When chalcopyrite CuInSe2 (I-42d) is calculated with GGA-PBE, the lattice constant a is 5.862 Å and the lattice constant c is 11.80 Å. When it is measured, a = 5.773, c = 11.55 Å (chalcopyrite, 300 K).
We ran GGA-PBEsol on NiAsO₃ (R3m, No. 160) and found that its volume is 11.2 Å³ per atom.
When C40 MoSi₂(0001) surface (6.6 Å film) is calculated with r²SCAN, the work function is 4.12 eV. As measured, MoSi2 (I4/mmm) has a work function of 4.73 eV.
When ordered Al₀.₅In₀.₅P (P4̄m2, No. 115) is calculated with GGA-PBEsol, the volume is 22.7 Å³ per atom.
We ran GGA-PBEsol on a substitutional cobalt impurity at the nickel site in CuAl2-type Ta₂Ni (25% Co) and found that its lattice constant a is 6.136 Å, its lattice constant c is 4.837 Å, its mean distance from the doped site to its 10 nearest neighbours is 2.559 Å and its change in volume per atom is -0.239 %.
We ran PBEsol+D3 on Ge3SnSi2N8 (Pm) and found that its volume is 12.4 Å³ per atom.
When a sheet of ordered InAlSe₁.₅Te₁.₅ is calculated with HSEsol, the computed widest gap near the Fermi level is 0.717 eV and the computed gap between filled and empty levels is 0.717 eV.
When a neutral silicon-on-tin antisite defect in SnSi₅C₆ (P3m1, No. 156) (48-atom cell, from the pure elements) is calculated with r²SCAN, the formation energy is -3.43 eV.
When thortveitite-type Cd₂V₂O₇ is calculated with MACE-MPA-0 (machine-learned potential), the volume is 15.0 Å³ per atom. Measurements on Cd2V2O7 (P-1) find a volume of 12.79 Å³/atom (296 K, diffraction).
When LuNi₂B₂C(1 0 0) surface (I4/mmm, No. 139) (5.1 Å film) is calculated with MS2 (remark: doubtful: it includes the strain energy of another functional's geometry), the surface energy is 2.61 J/m².
We ran MS2 on the neutral iridium vacancy in IrSb₃ (Im3̄, No. 204) (32-atom cell, Sb-rich) (remark: doubtful: it includes the strain energy of another functional's geometry) and found that its formation energy is 1.70 eV.
We ran rev-vdW-DF2 on a substitutional antimony impurity at the silicon site (site 4 of 5) in Ge₇Si₅ (P3m1, No. 156) (1 in 15) and found that its computed gap between filled and empty levels is 0.000 eV.
We ran GLLB-SC on a substitutional mercury impurity at the magnesium site (site 2 of 2) in MgS (P6₃mc, No. 186) (1 in 16) and found that its computed widest gap near the Fermi level is 4.582 eV and its computed gap between filled and empty levels is 4.582 eV.
When Ag (Fm-3m) is calculated with GGA-PBEsol, the density of states within about 0.4 eV of the Fermi level is 0.302 states/eV per atom, the Drude plasma energy (mean over directions) is 9.201 eV and the resistivity times mean free path, ρλ (mean over directions) is 8.335 10⁻¹⁶ Ω m². Experiment gives it a plasma energy of 9.2 eV (optical constants).
We ran r2SCAN+rVV10 on a neutral Ge interstitial in hexagonal Ge2Bi2Te5 (P-3m1) (36-atom cell, from the pure elements) and found that its formation energy is 2.11 eV.
We ran GGA-PBEsol on YInSc₄Ga₂N₈ (C222, No. 21) and found that its electron effective mass is 0.24 electron masses.
We ran GGA-PBEsol on TiNiCuZn(1 1 0) surface (P4mm, No. 99) (8.6 Å film) and found that its computed band gap is 0.00 eV.
We ran r²SCAN on As substituting for Si (site 3 of 3) in ZrTi3Si4 (Cmc21) (1 in 16) and found that its density of states within about 0.4 eV of the Fermi level is 0.371 states/eV per atom.
When H2CoO2 (C2/m) is calculated with HSEsol (remark: doubtful), the computed widest gap near the Fermi level is 3.629 eV.
When a neutral Se vacancy in Cd3SeTe2 (I-4m2) (30-atom cell, from the pure elements) is calculated with optB88-vdW (remark: doubtful: it includes the strain energy of another functional's geometry), the formation energy is 2.14 eV.
We ran GGA-PBE on LuOs2 (P63/mmc) and found that its formation energy is -0.34 eV per atom.
When a sheet of orthorhombic GeS (Pnma, No. 62) (3 layers) is calculated with rev-vdW-DF2, the ionization energy is 5.10 eV. As measured, GeS (orthorhombic layered, Pnma) has an ionisation energy of 5.74 eV (XPS).
When HfO2 (Pca21) is calculated with MACE-MPA-0 (machine-learned potential), the formation energy is -3.71 eV per atom. Experimentally, HfO2 (P21/c) has a formation enthalpy of -1145 kJ/mol (298 K, Barin thermochemical tables).
We ran GGA-PBEsol on LiInO₂ (R3̄m, No. 166) and found that its volume is 10.9 Å³ per atom.